DFT results

LuIrIn5 (space group P4/mmm) by r²SCAN → D$_{calc}$ 9.94 g/cm3, energy relative to the most stable decomposition products -12 meV per atom, atomisation energy per atom 3.76 eV/atom, D(E$_{F}$) 0.33 per eV per atom
Li4Co3O2(PO4)2 (space group C2) by r2SCAN+U → D$_{calc}$ 3.40 g/cm3, energy relative to the most stable decomposition products 105 meV per atom
Ba$_{3}$Hg$_{2}$Cd$_{6}$Zn$_{4}$ (space group I4/mmm) by r²SCAN → formation enthalpy -0.30 eV/atom
alpha-RuP4 (space group P21/c) by HSE06 → calculated band gap 1.47 eV [measured: band gap 0.38 eV (r, CdP4 type, powder, 300 to 500 K, thermal gap, twice the resistivity activation energy, resistivity vs temperature)]
FeAu$_{3}$Al$_{6}$ (space group P3m1) by r²SCAN → net spin moment 0.00 Bohr magnetons per atom
antiperovskite Pr3InN (space group Pm-3m) by r2SCAN+rVV10 → formation enthalpy -1.02 eV/atom
Sr$_{2}$Pt$_{5}$O$_{12}$ (space group P$\bar{1}$) by r2SCAN+rVV10 → formation enthalpy -1.22 eV/atom
Mg2Ru5Sn2Sb (space group Cm) by r²SCAN → formation enthalpy -0.17 eV/atom
BiAu$_{3}$I$_{6}$ (space group P312) by r2SCAN+rVV10 → D$_{calc}$ 7.00 g/cm3, energy relative to the most stable decomposition products 37 meV per atom, atomisation energy per atom 2.46 eV/atom
Zr$_{2}$V$_{3}$Fe (space group R$\bar{3}$m) by PBE → formation enthalpy -0.14 eV/atom
LiNi5Si2 (space group R-3m) by r²SCAN → D$_{calc}$ 7.14 g/cm3, energy relative to the most stable decomposition products 29 meV per atom, atomisation energy per atom 4.70 eV/atom, D(E$_{F}$) 0.59 per eV per atom
PtCuB (space group Fddd) by r²SCAN → atomic volume 12.6 Å^3/atom
ScBeAl$_{2}$ (space group Cmcm) by r²SCAN → formation enthalpy -0.30 eV/atom
Ba3La2Al2O7(O2)2 (space group I4mm) by HSE06 → calculated smallest valence-to-conduction band separation at the same k-point 1.40 eV
CuCoSe$_{2}$Br$_{4}$ (space group C2) by HSE06 → calculated band gap 1.22 eV
Tl$_{4}$MnS$_{3}$ (space group P3m1) by r²SCAN → noncollinear (NCL) energy gain ΔE vs. the lowest collinear (CL) state 0.0 meV per magnetic atom, frozen-geometry noncollinear (NCL) energy gain 0.0 meV per magnetic atom, noncoplanar stabilization energy relative to the most stable coplanar or collinear spin configuration 0.0 meV per magnetic atom, stabilisation energy of the lowest-energy order found (collinear or non-collinear) with respect to the candidate's own magnetic order 0.0 meV per magnetic atom, net magnetization per magnetic atom after relaxation of the spin directions 0.00 μ_B, net magnetization after relaxing the spin orientations 0.00 T
CrN (space group I4/mmm) by r²SCAN → formation enthalpy -0.54 eV/atom [measured: CrN (rock salt (B1), Fm-3m): formation enthalpy -28.2 kcal/mol (298 K)]
Li$_{15}$Gd$_{2}$Cu$_{3}$ (space group P4/mmm) by r2SCAN+rVV10 (remark: the magnetic order is undecided) → maximum local magnetic moment 7.13 μ_B, net magnetization 0.44 T, absolute value of the spin polarization at E$_{F}$ 6 %
LiAlV$_{4}$O$_{6}$ (space group P2/m) by r2SCAN+U → maximum local magnetic moment 2.16 μ_B, net magnetization 0.00 T, ferromagnetic stabilization energy relative to the lowest competing magnetic order -342.2 meV per magnetic atom
NaReO$_{4}$ (space group F$\bar{4}$3m) by PBE → atomic volume 33.7 Å^3/atom
Co$_{2}$Ga$_{2}$Se$_{2}$S$_{3}$ (space group C2) by r²SCAN → formation enthalpy -0.62 eV/atom
BaSrCrWO$_{6}$ (space group F$\bar{4}$3m) by r²SCAN → formation enthalpy -2.79 eV/atom
LaYAu$_{2}$Ge$_{2}$ (space group P$\bar{6}$m2) by r²SCAN → bulk modulus B 87 GPa
BaHgGeSe$_{4}$ (space group Ama2) by HSE06 → calculated smallest valence-to-conduction band separation at the same k-point 2.13 eV [measured: band gap 2.49 eV (powder)]
CoMnO3 (space group R-3), start: r²SCAN by spin-polarised G₀W₀@r2SCAN → r²SCAN-based G₀W₀ offset of the lowest unoccupied d level above the conduction band edge 0.00 eV
FeO (space group I$\bar{4}$m2) by r2SCAN+rVV10 → calculated smallest valence-to-conduction band separation at the same k-point 0.37 eV
LiTlTe (space group Cmcm) by r2SCAN+rVV10 → atomic volume 26.9 Å^3/atom
PbCrO$_{3}$ (space group Pm$\bar{3}$m) by r²SCAN → net spin moment 0.40 Bohr magnetons per atom
FeCoSi (space group Pnma) by r²SCAN → formation enthalpy -0.26 eV/atom
AgTa$_{2}$F$_{12}$ (space group P$\bar{1}$) by r2SCAN+rVV10 → atomic volume 13.9 Å^3/atom [measured: volume 14.84 Å³/atom (diffraction)]
Br2 Cu1 F1 H1 (space group Pnma), bands: r2scan by r²SCAN → bandwidth W of the frontier d states 1.60 eV, largest transfer integral within the frontier d-band manifold 0.137 eV, on-site energy spread within the frontier d manifold 0.00 eV
B$_{2}$O$_{3}$ (space group Fdd2), compare: structure by PBE → PBE band gap 5.73 eV [measured: B2O3 (amorphous): optical gap 7.2 eV]